Compound; Symmetry; System; Functional; Computed E_g^dir [eV]; experiment
CaSO₄; F4̄3m; -1% [111] uniaxial strain; DFT (PBE); 4.963; -
W2MoO9; Cmmm; +1.5% uniaxial strain along [010], other dimensions held; DFT (PBE); 0.968; -
orthorhombic perovskite LaScO₃; -; -; WC; 3.930; band gap 6.0 eV (onset of optical conductivity)
rock-salt CaS; -; under biaxial strain of +0.75% in the (001) plane; PBE0; 5.061; unstrained CaS (NaCl type, Fm-3m): smallest direct gap 5.34 eV (single crystal, 2 K, direct gap at X point)